We ran HSE06 on the (100) surface plane of RbCaCl3 in P4/mbm, tetragonal (11.0-Å-thick slab) and found that its calculated Eg is 6.1 eV.

We ran HSEsol on the (010) surface of CuInGa3 in P21/m (3.9 Å film) and found that its calculated Eg is 0.0 eV.

Experimentally, Ba2CdTeO6 (I4/m) has a band gap of 3.3 eV (powder, diffuse reflectance). We ran r²SCAN on double perovskite Ba2CdTeO6 and found that its calculated Eg is 1.9 eV.

We ran r²SCAN on Mg4La2PtAg in Amm2, orthorhombic and found that its calculated Eg is 0.0 eV.

When the (10-10) surface plane of MgAgCl3 in P-31m, trigonal (22.7-Å-thick slab) is calculated with HSE06, the calculated Eg is 4.6 eV.

When the (100) surface of HfAsP in P4/nmm (7.2 Å film) is calculated with HSE06, the calculated Eg is 0.0 eV.

When the (10-10) surface plane of CrIr2 in P-62m, hexagonal (12.4-Å-thick slab) is calculated with PBEsol, the calculated Eg is 0.0 eV.

We ran HSE06 on the (0001) surface plane of Ba4Zn2In in R-3m, rhombohedral (9.3-Å-thick slab) and found that its calculated Eg is 0.0 eV.

When the (100) surface plane of VAu3 in P4/nmm, tetragonal (9.3-Å-thick slab) is calculated with LDA, the calculated Eg is 0.0 eV.

When the (010) surface plane of Cs2Al2P2S in C2/m, monoclinic (4.0-Å-thick slab) is calculated with r²SCAN, the calculated Eg is 2.2 eV.

We ran r²SCAN on CuAg3Zn2Si2Te8 in C2, monoclinic and found that its calculated Eg is 0.4 eV.

We ran HSE06 on the (100) surface plane of YAgS2 in P2/m, monoclinic (6.5-Å-thick slab) and found that its calculated Eg is 3.0 eV.